When N2 O3 Rb2 S1 Se2 [Pm] is calculated with MACE-MPA-0+D3(BJ) (machine-learned potential), the V/N is 23.8 A^3/atom.

We ran Tersoff (force field) on alpha-quartz SiO2 [P3_221] and found that its V/N is 13.7 A^3/atom. In the lab, it shows a volume of 13.03 Å³/atom (diffraction).

We ran DFT (PBE) on Lu1 O4 Ta1 [P-4m2] and found that its V/N is 11.5 A^3/atom. Measurements on Lu1 O4 Ta1 (P2/c) find a volume of 11.92 Å³/atom (diffraction).

When Al1 As6 Ga5 [P-4m2] (at 6 GPa) is calculated with AM05, the V/N is 21.6 A^3/atom.

We ran DFT (PBE) on K1 Li1 Nb2 S6 [R32] and found that its V/N is 21.5 A^3/atom.

We ran MACE-MPA-0 (machine-learned potential) on ScBa2NbO6 [P4/mmm] and found that its V/N is 14.6 A^3/atom.

When In1 Sb1 [Immm] (-1% biaxial strain in the (100) plane) is calculated with PET-OMAD-S (machine-learned potential), the V/N is 26.3 A^3/atom. In the lab, unstrained In1 Sb1 (F-43m) shows a volume of 34.12 Å³/atom (diffraction).

We ran GFN1-xTB (tight binding) on Mo1 S1 Se3 Ti1 [P3m1] (remark: doubtful: it relaxed to a cell whose proportions differ from the given one's by over 8%) and found that its V/N is 19.2 A^3/atom.